Computed values

## AgZn2InSe4 (space group I-42m, tetragonal)
HISS results
calculated E_gap: 1.96 eV

## K2NiF4-type dicalcium silicate, (100) in-plane biaxial strain of +3%
HSE06 results
calculated E_gap: 6.05 eV

## TaZr3Ti2N6 (space group P-3m1)
LDA results
calculated E_gap: 0.00 eV

## RbIO3 (space group R3c)
HSE06 results
calculated E_gap: 3.97 eV
expt.: RbIO3 (R3m): band gap = 4.0 eV (powder)

## Ag4SiGeSe6 (space group Cm, monoclinic)
HSE06 results
calculated E_gap: 0.23 eV

## CsRb2MgBr5 (space group Immm, orthorhombic), (100) in-plane biaxial strain of +1.5%
LDA results
calculated E_gap: 3.45 eV

## In4N2AsSb (space group Pmm2, orthorhombic)
HSE06 results
calculated E_gap: 0.00 eV

## BaYCuSe3 (space group Cmcm), -3% biaxial strain in the (001) plane
HSE06 results
calculated E_gap: 1.63 eV

## InBN2 (space group I-42d, tetragonal)
GW (G0W0@r2SCAN) results
calculated E_gap: 3.00 eV

## LaAlPAs (space group Cc, monoclinic), constrained to the InAlPAs lattice
TM results
calculated E_gap: 0.41 eV

## VPd7 (space group I4/mmm)
HSE06 results
calculated E_gap: 0.00 eV

## MoRh (space group Cmmm), on the lattice of VRh
optB88-vdW results
calculated E_gap: 0.00 eV
expt.: unstrained MoRh (phase not stated): band gap = 0 eV (a metal, no gap)

## ilmenite-type zinc metatitanate (space group R-3, rhombohedral), +2.25% uniaxial deformation along [0001]
HSE06 results
calculated E_gap: 4.75 eV
expt.: unstrained ZnTiO3 (R-3): band gap = 3.1 eV

## Sr2HfPtO6 (space group C2/m, monoclinic), (001) in-plane biaxial strain of +3%
HSE06 results
calculated E_gap: 3.33 eV

## MgCu2SiSeTe3 (space group Cm)
M11-L results
calculated E_gap: 1.21 eV

## Ba3Fe2PbO9 (space group P-3m1, trigonal)
r2SCAN results
remark: not the ground state
calculated E_gap: 0.00 eV

## low cristobalite (silica), +1% biaxial strain parallel to (001), zero out-of-plane strain
r2SCAN results
calculated E_gap: 6.28 eV
expt.: unstrained SiO2 (amorphous, fused silica): band gap = 9.0 eV (298 K)

## CaCuRuGe2 (space group I-4m2, tetragonal)
LDA results
calculated E_gap: 0.00 eV

## Pb2Sn2SeSTe2 (space group P2/m, monoclinic)
HSE12 results
calculated E_gap: 0.25 eV

## iron(II) sulfide (space group P63/mmc, hexagonal)
HSE06 results
remark: doubtful
calculated E_gap: 1.06 eV
expt.: FeS (phase not stated): band gap = 0.1 eV

## HfZrSn2Se8 (space group I-4m2, tetragonal), constrained to the HfZrSn2S8 lattice
rev-vdW-DF2 results
calculated E_gap: 0.52 eV

## BaIn2O4 (space group I41/amd, tetragonal), constrained to the BaAu2O4 lattice
HSE06 results
calculated E_gap: 3.16 eV
expt.: unstrained BaIn2O4 (monoclinic, P21/c): band gap = 2.8 eV (powder, diffuse reflectance)

## ZrTiTa2Si2 (space group P4mm)
PBEsol results
calculated E_gap: 0.00 eV

## Pb2MgI6 (space group P-31m, trigonal)
DSH results
calculated E_gap: 3.86 eV

## β-cristobalite-type GeO2 (space group I-42d), -1.2% uniaxial strain along [001]
HSE06 results
calculated E_gap: 5.87 eV
expt.: unstrained GeO2 (rutile, P42/mnm): band gap = 4.68 eV

## BaSe2Te (space group Cc)
PBEsol+SOC results
calculated E_gap: 1.34 eV

## TiPtGa (space group P63/mmc, hexagonal)
HSE06 results
calculated E_gap: 0.00 eV

## Zn2Sn (space group Fm-3m, cubic)
HSE06 results
calculated E_gap: 0.00 eV

## MoRuHg (space group I4mm, tetragonal)
HSE12s results
calculated E_gap: 0.00 eV

## aluminum monoselenide (space group R-3m, rhombohedral)
r2SCAN+D3(BJ) results
calculated E_gap: 1.46 eV

## Ta2TiMo3 (space group P4/mmm, tetragonal)
r2SCAN results
calculated E_gap: 0.00 eV

## PtCdAgZn (space group P4mm, tetragonal)
r2SCAN results
calculated E_gap: 0.00 eV